hexagonal Li₃Sb₄V₂ in P6₃/mmc, no. 194 was studied in PBEsol (remark: the magnetic order is undecided), where its net magnetization equals 0.1 μ_B/atom. Within r²SCAN, C14 Ni₃SiTi₂ is found to have a maximum atomic magnetic moment μ_max of 0.57 μB, a saturation magnetization of 0.26 T, a magnitude of the spin polarisation P at the Fermi energy of 42 % and an energy by which FM order is favored over the best competing order of 5 meV per magnetic atom. monoclinic BaInNdO₄ in P2₁/c, no. 14 was studied in r²SCAN+rVV10, where its mass per unit volume equals 6.92 g/cm3 and its decomposition energy (negative if stable) equals -11 meV/atom. Within r²SCAN+rVV10, monoclinic ordered ZnSnAs₁.₅P₀.₅ (31-1) in C2, no. 5 (remark: may be polar) is found to have an E_surf of 0.9 J/m2. SnAs2S6 in R3 was studied in AMSET (on r²SCAN's bands), where its μn in the cell equals 86.2 cm²/Vs and its hole mobility μp in the solar cell equals 5.1 cm²/Vs. Within r²SCAN, orthorhombic NiPTi in Pnma, no. 62 is found to have a ΔHf of -1.1 eV per atom. Within r²SCAN, tetragonal Mo₂Si in I4/mcm, no. 140 is found to have a modulus of rigidity of 129 GPa and a Young's modulus E of 332 GPa. monoclinic Ca₃P₁₄Si₈ (100) in P2₁/c, no. 14 was studied in r²SCAN, where its E_surf equals 0.7 J/m2. Al₂Ca₃Ge₃O₁₂ garnet was studied in G0W0 from r²SCAN, before the exciton, where its calculated Eg (G0W0, no excitonic correction) equals 6.82 eV. Within r²SCAN, rhombohedral Ba₃N₂ in R-3c, no. 167 is found to have a volume per atom of 26 Å^3/atom. Within r²SCAN, chalcopyrite NaPN2 in I-42d is found to have a net magnetization of 0.0 μ_B/atom. Within r²SCAN, cubic AuMn₃N in Pm-3m, no. 221 is found to have a mass per unit volume of 9.63 g/cm3, a decomposition energy (negative if stable) of -39 meV/atom, an atomization energy per atom of 4.08 eV per atom and an electronic DOS g(EF) of 0.27 per eV per atom. Within r²SCAN+U, trigonal FeIO₆Rb in P312, no. 149 is found to have a mass per unit volume of 4.18 g/cm3 and a decomposition energy (negative if stable) of 52 meV/atom. Within r²SCAN, L12 Ga₃Sc is found to have a mass per unit volume of 6.25 g/cm3, an atomization energy per atom of 3.65 eV per atom and an electronic DOS g(EF) of 0.432 per eV per atom. rhombohedral B₆Rh₁₂Sr in R-3m, no. 166 was studied in r²SCAN, where its modulus of rigidity equals 86.6 GPa and its Young's modulus E equals 230 GPa. cubic AuInZr in F-43m, no. 216 was studied in QSGW with the vertex, where its vertex-corrected QSGW band gap equals 0.53 eV and its minimum direct band gap from QSGW with vertex corrections equals 0.62 eV. Within r²SCAN, Ti6SiC4 in P63/mmc is found to have a volume per atom of 12 Å^3/atom. cubic CaN₄Th₃ in Pm-3m, no. 221 was studied in r²SCAN+rVV10, where its mass per unit volume equals 9.86 g/cm3, its decomposition energy (negative if stable) equals 15 meV/atom, its atomization energy per atom equals 6.79 eV per atom and its electronic DOS g(EF) equals 0.24 per eV per atom. Within r²SCAN+U, monoclinic KMn₃O₆ in C2/m, no. 12 is found to have a maximum atomic magnetic moment μ_max of 3.37 μB, a saturation magnetization of 0.00 T and an energy by which FM order is favored over the best competing order of -9 meV per magnetic atom. Within r²SCAN, rhombohedral Fe₁₇Th₂ in R-3m, no. 166 is found to have a net magnetization of 2.2 μ_B/atom. Measurements on Fe17Th2 (R-3m) find a saturation moment per atom of 1.6 μB (powder, 5 K, SQUID magnetometry up to 5.5 T). ScCo4Ge6 in I-42m was studied in r²SCAN, where its ΔHf equals -0.2 eV per atom. Within diffusion Monte Carlo on cohesion (with LDA's fixed nodes), monoclinic AlCaMgNaO₁₂Si₄ in C2, no. 5 is found to have an E_coh (DMC) of 6.173 eV per atom. CsLiZnO2 in I-4m2 was studied in r²SCAN, where its volume per atom equals 15 Å^3/atom. trigonal Ca₂P₂Sr in P-3m1, no. 164 was studied in HSE06, where its calculated min. direct gap equals 2.74 eV. Within r²SCAN+rVV10, hexagonal AsCo (10-12) in P6₃/mmc, no. 194 is found to have an E_surf of 1.5 J/m2. orthorhombic B₄CCl₆O in Pnma, no. 62 was studied in rev-vdW-DF2, where its volume per atom equals 22 Å^3/atom. Experiment gives B4CCl6O (R3m) a volume of 22.69 Å³/atom (292 K, diffraction). Within r²SCAN+rVV10, monoclinic O₅Te₂ in P2₁, no. 4 is found to have a modulus of rigidity of 46 GPa and a Young's modulus E of 109 GPa. Within r²SCAN, TcFe3Si8 in P4/mmm is found to have a ΔHf of -0.2 eV per atom. Within r²SCAN, hexagonal DyFe₆GaGe₅ in P-6m2, no. 187 (remark: 4f moments left out) is found to have a maximum atomic magnetic moment μ_max of 2.58 μB, a saturation magnetization of 0.00 T, a magnitude of the spin polarisation P at the Fermi energy of 0.00 % and an energy by which FM order is favored over the best competing order of -21 meV per magnetic atom. monoclinic RbSc₅Te₈ in C2/m, no. 12 was studied in r²SCAN+rVV10, where its calculated electronic band gap equals 0.6 eV. monoclinic BaN₁₀Si₇ in Pc, no. 7 was studied in r²SCAN, where its volume per atom equals 12 Å^3/atom. orthorhombic La₃Si₄Th₃ (010) in Amm2, no. 38 was studied in r²SCAN, where its work function Φ equals 2.8 eV.